DFT results

NiFeMn in #107; PBE; average volume per atom: 11 Å³/atom
Nb3B4 in #71; PET-OMAD-S (machine-learned potential); average volume per atom: 10 Å³/atom; vs experiment: volume = 10.97 Å³/atom (diffraction)
PdAg3 in I4/mmm, -1.5% uniaxial strain along [001]; EAM (force field); average volume per atom: 16 Å³/atom
CrTiSr2Te6 in #164; PBE; average volume per atom: 31 Å³/atom
MoSnO5 in #11, biaxially strained by -0.8% in the (001) plane; rev-vdW-DF2; average volume per atom: 13 Å³/atom
antiferrodistortive TiSrO3, ε_[001] = +3%, uniaxial; PBEsol; average volume per atom: 12 Å³/atom; vs experiment: unstrained TiSrO3 (I4/mcm): volume = 11.84 Å³/atom (diffraction)
Sn2NiPd in #11; PBEsol; average volume per atom: 18 Å³/atom
HfSe2 in #205; PET-OMAD-S+D3(BJ) (machine-learned potential); average volume per atom: 22 Å³/atom
TaCdPb3P4 in #215, under 8 GPa; WC; average volume per atom: 25 Å³/atom
Al7FeBi4O18 in #3; PBE+U; average volume per atom: 13 Å³/atom
MnBaNaF6 in #9; PBE+U; average volume per atom: 17 Å³/atom
AlFe2Mo in #139; optB86b-vdW; average volume per atom: 12 Å³/atom
Ni2PtCo9 in #123; PBEsol; average volume per atom: 11 Å³/atom
FeCr3C4 in Pmmm; PBE; average volume per atom: 9 Å³/atom
PbSb2O6 in R3; SevenNet-l3i5 (machine-learned potential); average volume per atom: 15 Å³/atom; vs experiment: PbSb2O6 (P-31m): volume = 14.54 Å³/atom (diffraction)
wurtzite InN in #186, biaxially strained by -0.75% in the (11-20) plane; PBEsol; average volume per atom: 15 Å³/atom; vs experiment: unstrained InN (P63mc): volume = 15.39 Å³/atom (diffraction)
AuCsSe in #63, biaxially strained by +1.5% in the (001) plane; r2SCAN; average volume per atom: 38 Å³/atom; vs experiment: unstrained AuCsSe (Cmcm): volume = 35.34 Å³/atom (diffraction)
Sn2Al2Sr3 in #71, biaxially strained by +1.5% in the (001) plane; PBEsol; average volume per atom: 32 Å³/atom; vs experiment: unstrained Sn2Al2Sr3 (Immm): volume = 31.21 Å³/atom (diffraction)
ordered Mg0.25Cd0.75S0.5Se0.5 in #8; PBEsol; average volume per atom: 26 Å³/atom
Mo2ReNbS8 in #187; GFN1-xTB (tight binding) (remark: doubtful: it relaxed to a cell whose proportions differ from the given one's by over 8%); average volume per atom: 17 Å³/atom
CoAgO2 in #166; PBE+U; average volume per atom: 11 Å³/atom
SnNb3S8 in #115; PBE; average volume per atom: 20 Å³/atom
GeTiO4 in #216; PBE; average volume per atom: 23 Å³/atom
ordered Ga0.125Al0.875P in #6, ε_[010] = -1%, uniaxial; PBEsol; average volume per atom: 20 Å³/atom
Cu2MgHfS4 in P-3m1; PBE; average volume per atom: 21 Å³/atom
Nb2ScYO8 in #3, biaxially strained by -0.75% in the (001) plane; PBEsol; average volume per atom: 11 Å³/atom
ordered Ga0.8Al0.2N in #119, biaxially strained by +0.75% in the (100) plane; SevenNet-l3i5 (machine-learned potential); average volume per atom: 12 Å³/atom
ordered Mg0.5Zn0.5 in #221, under 7.5 GPa; r2SCAN; average volume per atom: 16 Å³/atom
Hf2LaNaO6 in #123; r2SCAN; average volume per atom: 14 Å³/atom
LaRbS2 in #166, biaxially strained by -2.4% in the (10-10) plane; PET-OMAD-S (machine-learned potential); average volume per atom: 29 Å³/atom; vs experiment: unstrained LaRbS2 (R-3m): volume = 30.54 Å³/atom (293 K, diffraction)
ordered In0.75Ga0.25Te0.5Se0.5 in #156, biaxially strained by -0.5% in the (0001) plane; PET-OMAD-S+D3(BJ) (machine-learned potential); average volume per atom: 29 Å³/atom
YLuO3 in #156, biaxially strained by +2% in the (0001) plane; PBEsol; average volume per atom: 13 Å³/atom